compound  space group  case  theory  volume per atom [Å³/atom]  experimental value
Nb2W  Fmmm, No. 69  -  PBEsol  17  -
ordered SnS0.2Te0.8  I4/mmm, No. 139  -  PET-OMat-S (machine-learned potential)  31  -
Mg3Zn2CdSe6  P31m  -  r²SCAN+D4  25  -
GaSc2BBi4  P3m1  -  PBE  32  -
RbB3C5  Amm2, No. 38  -  SevenNet-l3i5 (machine-learned potential)  15  -
ScAs  F-43m, No. 216  -  PET-MAD-S 1.6+D3(BJ) (machine-learned potential)  27  ScAs (Fm-3m): volume 20.39 Å³/atom (diffraction)
ReMoS2Se2  P-6m2, No. 187  -  r²SCAN+D3(BJ)  19  -
NbTa2Si6  C222, No. 21  -  PBE  15  -
GaCl2  Pnna  -  PBEsol  27  volume 27.92 Å³/atom (diffraction)
ordered Si0.5Sn0.5  R3m, No. 160  -  MACE-MPA-0 (machine-learned potential)  27  -
ilmenite CoMnO3  -  -  PBE+U  10  -
Mo2WZrN4  P2/m, No. 10  -2% biaxial strain in the (010) plane  PBEsol  10  -
α-GaPO4  P3121, No. 152  +2.4% biaxial strain in the (0001) plane  SevenNet-0 (machine-learned potential)  14  unstrained GaPO4 (P3121): volume 12.60 Å³/atom (173 K, diffraction)
Cu7InO4  C2/m, No. 12  +2.25% biaxial strain in the (001) plane  PBEsol  14  -
BiCuSbCl  R3m, No. 160  at 1 GPa  LDA  27  -
SnSi7  P-43m  -0.5% biaxial strain in the (001) plane  MACE-MPA-0 (machine-learned potential)  22  -
hcp Os  -  +1% biaxial strain in the (11-20) plane  SevenNet-l3i5 (machine-learned potential)  14  unstrained Os (P63/mmc): volume 13.99 Å³/atom (diffraction)
In7P3Sb4  Imm2, No. 44  -  PBEsol+D3(BJ)  30  -
ordered GeS0.5Se0.5  P21/m, No. 11  +3.6% biaxial strain in the (001) plane  rev-vdW-DF2  23  -
GeSe  F-43m, No. 216  -  rev-vdW-DF2  31  GeSe (Pnma): volume 22.57 Å³/atom (diffraction)
L21 InMnNi2  -  -  MACE-MPA-0 (machine-learned potential)  14  volume 14.01 Å³/atom (diffraction)
ordered NiGe0.125Si0.875  Cm, No. 8  -0.8% biaxial strain in the (001) plane  PBEsol  12  -
In4Ta3Zr3  Amm2, No. 38  -  PET-OMat-S (machine-learned potential)  21  -
H2SeO3  P1, No. 1  -  vdW-DF-cx  11  -
SnAuCu  I4/mmm, No. 139  -  PET-OMat-S (machine-learned potential)  19  -
wurtzite InAs  -  -  r2SCAN  29  InAs (F-43m): volume 27.79 Å³/atom (diffraction)
IrNiGeSi  Pmn21  -  PBE  14  -
Sn3Au7Pd2  P3m1, No. 156  -  PET-OMat-S (machine-learned potential)  19  -
Al2InF9  P4/mmm, No. 123  at 1.5 GPa  PBEsol  14  -
ordered In0.25Al0.75Sb  Pm, No. 6  -  PET-MAD-S 1.6 (machine-learned potential)  31  -
Li2NaKSe2  P4mm, No. 99  +2% biaxial strain in the (001) plane  PBE+D3(BJ)  22  -
ZnMnMgN3  Cc, No. 9  spins ferromagnetic  PBE  12  -